1. CaRu₂Zn₂B (P4/mmm, No. 123), Au(Ru) defect, 1 in 8: r2SCAN length of lattice vector a 4.191 Å, c-axis lattice parameter 5.443 Å, average nearest-neighbor distance at the 2-coordinate dopant site 2.177 Å, per-atom volume change ΔV/V0 1.071 %
2. Zr3AlC2 MAX phase (P63/mmc), Sc substituting for Zr (3-fold site), 16.7% Sc: r2SCAN length of lattice vector a 3.328 Å, c-axis lattice parameter 20.07 Å, average nearest-neighbor distance at the 3-coordinate dopant site 2.273 Å, per-atom volume change ΔV/V0 0.237 %
3. SrAgZnSi₂ (I4̄m2, No. 119), In(Zn) defect, 1 in 5: r2SCAN length of lattice vector a 4.350 Å, c-axis lattice parameter 10.55 Å, average nearest-neighbor distance at the 4-coordinate dopant site 2.713 Å, per-atom volume change ΔV/V0 2.064 %
4. La₅Ru₂Sn (Fmmm, No. 69): PBEsol length of lattice vector a 11.17 Å, b lattice parameter 11.19 Å, c-axis lattice parameter 14.00 Å
5. Ag9Cu (Pmmm): r2SCAN length of lattice vector a 2.855 Å, b lattice parameter 4.021 Å, c-axis lattice parameter 14.58 Å, crystal density 10.26 g cm⁻³, average nearest-neighbor distance 2.814 Å, shortest interatomic distance 2.714 Å
6. MgO2 (Pa-3), Au substituting for Mg, 1 in 16: r2SCAN length of lattice vector a 4.872 Å, average nearest-neighbor distance at the 6-coordinate dopant site 2.285 Å, per-atom volume change ΔV/V0 2.371 %
7. MoSeTe (P6₃mc, No. 186): rev-vdW-DF2 length of lattice vector a 3.418 Å, c-axis lattice parameter 13.50 Å, crystal density 7.356 g cm⁻³, average nearest-neighbor distance 2.610 Å, average interlayer distance d 6.748 Å
8. BeCd4Te5 (I-4), Se substituting for Te (next to 4 Cd), 1 in 20: r2SCAN length of lattice vector a 10.01 Å, c-axis lattice parameter 6.372 Å, average nearest-neighbor distance at the 4-coordinate dopant site 2.680 Å, per-atom volume change ΔV/V0 -0.942 %
9. HfSe₃ (P2₁/m, No. 11), Zr(Hf) defect, 1 in 8: rVV10 length of lattice vector a 5.478 Å, b lattice parameter 3.778 Å, c-axis lattice parameter 9.533 Å, average nearest-neighbor distance at the 8-coordinate dopant site 2.816 Å, per-atom volume change ΔV/V0 0.298 %
10. ZrMn₆GaGe₅ (P6̄m2, No. 187), Al(Ge) defect (site 4 of 4), 1 in 15: r2SCAN length of lattice vector a 5.097 Å, c-axis lattice parameter 8.219 Å, average nearest-neighbor distance at the 8-coordinate dopant site 2.709 Å, per-atom volume change ΔV/V0 0.169 %
11. Ta2PdS6 (C2/m): r²SCAN+D3(BJ) length of lattice vector a 11.83 Å, b lattice parameter 3.277 Å, c-axis lattice parameter 9.966 Å, crystal density 6.292 g cm⁻³, average nearest-neighbor distance 2.399 Å, angle β between the conventional lattice vectors a and c 115.5 degrees [measured: a = 11.787, b = 3.272, c = 9.971 Å (diffraction, on the paper's own axes)]
12. K₂CaSnO₄ (P2/m, No. 10): r2SCAN length of lattice vector a 5.837 Å, b lattice parameter 3.334 Å, c-axis lattice parameter 6.427 Å
13. In₃Al₃As₂Sb₄ (Cm, No. 8), Te(Sb) defect (site 4 of 4), 12.5% Te: r2SCAN length of lattice vector a 19.17 Å, b lattice parameter 4.410 Å, c-axis lattice parameter 8.836 Å, average nearest-neighbor distance at the 4-coordinate dopant site 2.841 Å, per-atom volume change ΔV/V0 1.074 %
14. PdAu (R3̄m, No. 166), Cu(Au) defect, 1 in 16: r2SCAN length of lattice vector a 2.841 Å, c-axis lattice parameter 13.79 Å, average nearest-neighbor distance at the 12-coordinate dopant site 2.788 Å, per-atom volume change ΔV/V0 -1.048 %
15. Ca₃Pt₂Ge₃ (P2₁/m, No. 11): r2SCAN length of lattice vector a 4.365 Å, b lattice parameter 14.53 Å, c-axis lattice parameter 5.738 Å
16. fluorite-type PtSn₂, substitutional vanadium on the Sn site, 1 in 16: r2SCAN length of lattice vector a 6.444 Å, average nearest-neighbor distance at the 4-coordinate dopant site 2.750 Å, per-atom volume change ΔV/V0 -1.838 %
17. BiTeO₄ (C2, No. 5), Sn(Bi) defect (site 3 of 3), 1 in 4: PBEsol length of lattice vector a 12.62 Å, b lattice parameter 5.609 Å, c-axis lattice parameter 10.58 Å, average nearest-neighbor distance at the 5-coordinate dopant site 2.090 Å, per-atom volume change ΔV/V0 0.948 %
18. ordered Mg₀.₂Zn₀.₈Sc (P4/mmm, No. 123): r2SCAN length of lattice vector a 3.343 Å, c-axis lattice parameter 17.42 Å, crystal density 4.356 g cm⁻³, average nearest-neighbor distance 2.904 Å, shortest interatomic distance 2.861 Å
19. ZrS2, sheet: r2SCAN length of lattice vector a 3.693 Å, vertical distance between the top and bottom atoms 2.870 Å
20. CaNb₆Sn₆ (P6/mmm, No. 191): r2SCAN length of lattice vector a 5.789 Å, c-axis lattice parameter 9.718 Å
21. BaBr₂ (P31m, No. 157), La(Ba) defect (site 1 of 2), 1 in 9: r2SCAN length of lattice vector a 8.564 Å, c-axis lattice parameter 4.735 Å, average nearest-neighbor distance at the 9-coordinate dopant site 3.223 Å, per-atom volume change ΔV/V0 -2.389 %
22. ordered In₀.₇₅Al₀.₂₅P₀.₂₅As₀.₇₅ (Pmm2, No. 25): r2SCAN length of lattice vector a 4.191 Å, b lattice parameter 4.208 Å, c-axis lattice parameter 11.90 Å
23. Ru₃Te₈ (R3̄, No. 148): r2SCAN length of lattice vector a 9.351 Å, c-axis lattice parameter 10.88 Å
24. Hf3S3Se2Te (R3): HSE06+D3 length of lattice vector a 6.424 Å, c-axis lattice parameter 19.05 Å, crystal density 6.709 g cm⁻³, average nearest-neighbor distance 2.597 Å, average interlayer distance d 6.351 Å
25. CrRu2Sn (R-3m), Ga substituting for Sn, 1 in 8: r2SCAN length of lattice vector a 4.360 Å, c-axis lattice parameter 10.67 Å, average nearest-neighbor distance at the 8-coordinate dopant site 2.617 Å, per-atom volume change ΔV/V0 -1.265 %
26. Au8AgZn6 (R-3): r2SCAN length of lattice vector a 7.528 Å, c-axis lattice parameter 15.84 Å, crystal density 13.30 g cm⁻³, average nearest-neighbor distance 2.613 Å, shortest interatomic distance 2.594 Å
27. beta-Ga₂Se₃ (Cc, No. 9): HSE06 length of lattice vector a 6.735 Å, b lattice parameter 11.85 Å, c-axis lattice parameter 6.698 Å, crystal density 4.933 g cm⁻³, average nearest-neighbor distance 2.385 Å, angle β between the conventional lattice vectors a and c 108.6 degrees [measured: a = 6.66 Å (diffraction structure determination, on the paper's own axes)]
28. C40 TaSi₂: r2SCAN length of lattice vector a 4.780 Å, c-axis lattice parameter 6.554 Å [measured: a = 4.782, c = 6.569 Å (CrSi2 type, hexagonal)]
29. Sr₂CuSi (R3m, No. 160), Na(Sr) defect (site 2 of 2), 1 in 26: r2SCAN length of lattice vector a 4.207 Å, c-axis lattice parameter 24.59 Å, average nearest-neighbor distance at the 6-coordinate dopant site 3.113 Å, per-atom volume change ΔV/V0 -0.604 %
30. Mg₄Au₃Ga (P4/mmm, No. 123), Zn(Ga) defect, 1 in 4: r2SCAN length of lattice vector a 3.260 Å, c-axis lattice parameter 13.32 Å, average nearest-neighbor distance at the 14-coordinate dopant site 3.064 Å, per-atom volume change ΔV/V0 -0.651 %
31. Ni₅Ge₃ (P6₃/mcm, No. 193): r2SCAN length of lattice vector a 6.849 Å, c-axis lattice parameter 4.834 Å
32. Mg6AuZn (C2/m): r2SCAN length of lattice vector a 6.579 Å, b lattice parameter 6.562 Å, c-axis lattice parameter 8.033 Å